First-principles data

When ordered CuTe0.5Se1.5 in Cc is calculated with r2SCAN, the theoretical direct gap Eg,dir is 0.888 eV.
We ran HISS+SOC on Cs2RbScF6 in Fm-3m and found that its theoretical direct gap Eg,dir is 9.729 eV.
We ran HISS+SOC on the (1 0 0) KHBr2 surface in I4/mcm (3.6 Å film) and found that its theoretical direct gap Eg,dir is 6.186 eV.
When the (11-20) surface of KNaTeBr6 in P312 (14.7 Å film) is calculated with HISS, the theoretical direct gap Eg,dir is 2.479 eV.
We ran evGW0@PBEsol on the (0 0 1) facet of Li2O (lithium oxide) in P4_2/mnm (4.6 Å film) (remark: doubtful) and found that its theoretical direct gap Eg,dir is 5.990 eV.
We ran HSE03 on an atomically thin sheet of ZrSe2 (zirconium diselenide) in P-6m2 (3 layers) and found that its theoretical direct gap Eg,dir is 1.598 eV. In experiments on bulk ZrSe2 (P-3m1), the smallest direct gap is 1.61 eV.
We ran WC on the (0 0 1) pseudo-scheelite CsO4I surface (7.2 Å film) and found that its theoretical direct gap Eg,dir is 3.299 eV.
When the (11-20) surface of Ga2Al2P3As in P3m1 (9.7 Å film) is calculated with HISS+SOC, the theoretical direct gap Eg,dir is 2.713 eV.
When ScAgTe2O8 in Cmmm is calculated with HSEsol, the theoretical direct gap Eg,dir is 0.769 eV.
We ran HSE03 on an atomically thin sheet of Sn2Pt2SSe7 in Cm (2 layers) and found that its theoretical direct gap Eg,dir is 1.565 eV and its mh* (harmonic average over directions) is 0.451 m₀.
We ran rVV10 on a sheet of PdSnSe4 in P2/m (1 layer) and found that its theoretical direct gap Eg,dir is 0.640 eV.
When the (010) surface of CsK2Br3 in Immm (13.7 Å film) is calculated with HISS, the theoretical direct gap Eg,dir is 5.874 eV.
We ran HSE06 on HgIn2PbCl4 in C2/m and found that its theoretical direct gap Eg,dir is 2.768 eV.
When Sc2In2GaN5 in C2/m is calculated with HSE06, the theoretical direct gap Eg,dir is 2.712 eV.
We ran HSE06 on an atomically thin sheet of CoCl3 (cobalt(III) chloride) in P-31m (3 layers) and found that its theoretical direct gap Eg,dir is 3.419 eV.
We ran PBEsol on the (0 1 0) ordered Cs0.4Li0.6I surface in C2/m (4.7 Å film) and found that its theoretical direct gap Eg,dir is 4.238 eV.